First-principles data

At the r²SCAN level, MnNi8Al2 (C2/m) shows a magnetic moment per atom of 0.6 μ_B/atom.
At the r²SCAN level, Ra2LaPtO6 (Fm-3m) shows a magnetic moment per atom of 0.1 μ_B/atom.
At the r²SCAN level, Ni$_{12}$Al$_{3}$Sb (No. 123) shows a magnetic moment per atom of 0.0 μ_B/atom.
Experiment gives KCoAsO4 (R-3) a saturation moment per atom of 0.3143 μB (powder, in a saturating field, 2 K, SQUID magnetisation). According to r2SCAN+U, KCoAsO$_{4}$ (No. 148) has a magnetic moment per atom of 0.0 μ_B/atom.
According to r2SCAN+rVV10, CsAgTcBr$_{6}$ (No. 149) has a magnetic moment per atom of 0.0 μ_B/atom.
According to r²SCAN, TaCoZn (No. 63) has a magnetic moment per atom of 0.0 μ_B/atom.
At the r2SCAN+rVV10 level, Fe$_{3}$(H$_{2}$)$_{4}$(PO$_{4}$)$_{2}$ (No. 2) shows a magnetic moment per atom of 0.2 μ_B/atom.
At the r²SCAN level, Sc$_{3}$Zn$_{2}$Al$_{3}$ (No. 63) shows a magnetic moment per atom of 0.1 μ_B/atom.
According to r²SCAN, NbNi6Cu (P-6m2) has a magnetic moment per atom of 0.0 μ_B/atom.
At the r2SCAN+rVV10 level, Sr2CuO2IBr (I4mm) shows a magnetic moment per atom of 0.0 μ_B/atom.
According to r²SCAN, Co$_{3}$Zn (No. 123) has a magnetic moment per atom of 1.3 μ_B/atom.
According to r²SCAN, Na$_{2}$NpGeO$_{6}$ (No. 84) has a magnetic moment per atom of 0.1 μ_B/atom.